First-principles data

- Nb2Mn3Al (space group P63/mmc): optB88-vdW calculated bandgap 0.00 eV
- monoclinic WLaO4 (space group C2/c, #15): PBEsol density of states within about 0.4 eV of the Fermi energy 0.441 states/eV per atom
- cubic Al3MgPd4 (space group Im-3m, #229): PBEsol (remark: doubtful) E_mix (ref. PdAl and PdMg, both Pm-3m) -21.31 meV atom⁻¹
- tetragonal NiSrSiN (space group P4/nmm, #129), O substitutional on N (O_N), 1 in 8: PBEsol substitutional energy -3.26 eV
- trigonal CoSeS (space group P3m1, #156), 2D sheet, 2 layers: HSE06 density of states within about 0.2 eV of the Fermi energy 0.369 states/eV per atom
- NbZn2Ga (space group P4/mmm), neutral Ga-on-Nb antisite, 32-atom cell: rMS-RPBEl density of states within about 0.4 eV of the Fermi energy 0.242 states/eV per atom
- (10-10)-oriented trigonal Zn2CdS3 surface (space group P31m, #157), 17.5 Å film: PBEsol ionisation energy 5.92 eV
- CsCuSe (space group Cmcm), (100) surface, 10.9 Å film: r2SCAN+rVV10+SOC (remark: doubtful: it includes the strain energy of another functional's geometry) surface energy 0.33 J m⁻²
- orthorhombic Zn2AgY5 (space group Fmmm, #69), La substitutional on Y (La_Y) (15-fold site), 1 in 20: PET-MAD-S 1.6 (machine-learned potential) substitutional energy 0.08 eV
- Tl2WCl4Br2 (space group C2/m): mBEEF density of states within about 0.4 eV of the Fermi energy 0.818 states/eV per atom
- (100)-oriented tetragonal NaRbS surface (space group P4/nmm, #129), 7.0 Å film: HSE06 mean nearest-neighbour (NN) spacing 2.871 Å, extent of the slab's atomic coordinates along the surface normal 5.156 Å, closest atom–atom distance 2.613 Å
- Ni2PbPtO6 (space group R3), neutral Ni vacancy (site 2 of 2), 40-atom cell: PBEsol+DMFT largest paramagnetic-state d-shell local moment at long times 1.754 μ_B, instantaneous d-shell moment (maximum over sites) 1.843 μ_B
- L12 TiPt3 (space group Pm-3m), Cd substituting for Ti, 1 in 8: PBEsol (remark: doubtful) density of states within about 0.4 eV of the Fermi energy 0.439 states/eV per atom
- tetragonal PdRh2MgB (space group P4/mmm, #123): rev-vdW-DF2 density of states within about 0.4 eV of the Fermi energy 0.770 states/eV per atom
- hexagonal ZnKAs (space group P-6m2, #187): HSE06 calculated widest gap in the density of states around E_F 1.066 eV, calculated electronic gap between occupied and empty levels 1.066 eV
- monoclinic Sn5CdSe6 (space group C2/m, #12): LAK (remark: doubtful: it includes the strain energy of another functional's geometry) formation energy -0.35 eV per atom
- wurtzite-stannite HgCu2SiSe4: optB86b-vdW calculated electronic gap between occupied and empty levels 0.019 eV
- NaIrS2 (space group P-3m1): SCAN (remark: doubtful: it includes the strain energy of another functional's geometry) formation energy -0.85 eV per atom
- wolframite-type VInO4 (space group P2/c, #13), Sc substitutional on vanadium (Sc_V), 1 in 4: PBEsol net μ_spin per cell 2 μ_B, highest spin magnetic moment among all atomic sites 0.464 μ_B
- Tl4InBr5 (space group I4/m): HSE06 V/N 38.4 Å³/atom
- trigonal MoSiGe (space group P3_212, #153): HSE03 (remark: doubtful) 589 nm refractive index 5.476, extinction coefficient k at 589 nm 2.781
- Sb2ScAlO6 (space group R3m): LDA (remark: doubtful: it includes the strain energy of another functional's geometry) formation energy -2.54 eV per atom
- Nb8Al (space group Fmmm), neutral Al vacancy, 36-atom cell, Al-rich: r2SCAN+SOC (remark: doubtful: it includes the strain energy of another functional's geometry) ΔE_f 3.67 eV
- (101)-oriented tetragonal InRh5Ta4 surface (space group P4/mmm, #123), 8.5 Å film: MACE-MPA-0 (machine-learned potential) surface energy 2.16 J m⁻²
- orthorhombic SnAl3V12 (space group Pmmm, #47), neutral vanadium vacancy defect (Va_V) (site 1 of 5), 32-atom cell, from the pure elements: r2SCAN ΔE_f 2.56 eV
- Mg2Ta2Ir3 (space group R-3m), Ru substituting for Ir (11-fold site), 1 in 12: r2SCAN-L density of states within about 0.4 eV of the Fermi energy 0.385 states/eV per atom
- monoclinic AuY (space group P2_1/m, #11): PET-OMAD-S (machine-learned potential) V/N 23.0 Å³/atom; vs lab value: AuY (Pm-3m): volume = 22.54 Å³/atom (diffraction)
- trigonal BiHf2Ba3O9 (space group P-3, #147): r2SCAN (remark: doubtful: the average over energy may be far from the value at the Fermi level itself, and can even change the other way) density of states within about 0.4 eV of the Fermi energy 0.180 states/eV per atom
- monoclinic InAl2GaCo3 (space group C2/m, #12): PBEsol formation energy -0.25 eV per atom
- (001)-oriented monoclinic MoV10 surface (space group C2/m, #12), 16.8 Å film: r2SCAN vacuum work function 3.86 eV
- (11-20)-oriented rhombohedral Pb3MgS4 surface (space group R-3m, #166), 10.1 Å film: HISS calculated bandgap 1.24 eV
- YMnVSi2 (space group I-4m2), neutral Mn-on-V antisite, 25-atom cell: PBEsol (remark: doubtful) density of states within about 0.4 eV of the Fermi energy 0.624 states/eV per atom, spin polarization around the Fermi energy 2.00 %, net μ_spin per cell 7.483 μ_B, highest spin magnetic moment among all atomic sites 2.083 μ_B